Calculated properties

Q: What does PET-MAD-S 1.6+D3(BJ) (machine-learned potential) give for In3P2As (P63mc) (remark: without LO-TO splitting)?
A: The ω_max(Γ) is 332 1/cm.

Task: estimate the r2SCAN result for LaCoZn (P-6m2) (on the lattice of LaIrZn).
Answer: spin polarization near the Fermi level -35.59 % and largest atomic spin magnetic moment 1.612 μ_B

Task: estimate the LDA result for Zr3Au (P4/mmm).
Answer: mean density of states in a window of roughly ±0.2 eV centred on EF 0.695 states/eV per atom and average vF 3.161 10⁵ m/s

Q: What does PBEsol give for AcHgO₆I (P312) (under biaxial strain of +1% in the (101̄0) plane)?
A: The volume is 15.7 A^3/atom.

Task: estimate the LDA result for WCu (P6₃/mmc).
Answer: volume 14.5 A^3/atom

Task: estimate the PBEsol result for CaMgZn₂In (I4̄m2).
Answer: E_form -0.25 eV/atom

Q: What does r²SCAN+D3(BJ)-ATM give for wurtzite CdS (uniaxial strain ε = -2% along [0001])?
A: The volume is 24.9 A^3/atom.
As measured, unstrained CdS (P63mc) has a volume of 25.12 Å³/atom (diffraction).

Task: estimate the HSE06 result for Ru₂NiAl₃ (P3̄m1) (external pressure of 7.5 GPa).
Answer: volume 12.2 A^3/atom

Task: estimate the MN15 result for InGaAl₂N₄ (P4̄2m) (ε_biax = +2.4% in the (110) plane, all other strains zero).
Answer: computed energy band gap 4.39 eV

Q: What does PBEsol give for La₃In₂Ge (P3̄m1)?
A: The intrinsic resistivity at 300 K is 67.2 micro-ohm cm.

Task: estimate the PET-OMat-S+D3(BJ) (machine-learned potential) result for NaAu₃ZrSe₄ (P4̄3m).
Answer: longitudinal sound velocity vl (polycrystalline) 2.590 km/s, polycrystalline transverse sound velocity 0.731 km/s and Debye temperature from elastic constants 83.57 K

Task: estimate the PBEsol result for GaAlP₂ (P4̄m2) (under biaxial strain of -0.5% in the (001) plane).
Answer: minimum optical phonon frequency ω_min at the Γ point (imaginary modes negative) 115.4 1/cm, isotropic average of the lattice thermal conductivity tensor at room temperature 47.00 W/m·K, in-plane (⊥ c) lattice thermal conductivity at room temperature 49.23 W/m·K, c-axis component of the lattice thermal conductivity tensor at room temperature 42.55 W/m·K and directionally averaged lattice thermal conductivity at room temperature without isotope scattering 48.09 W/m·K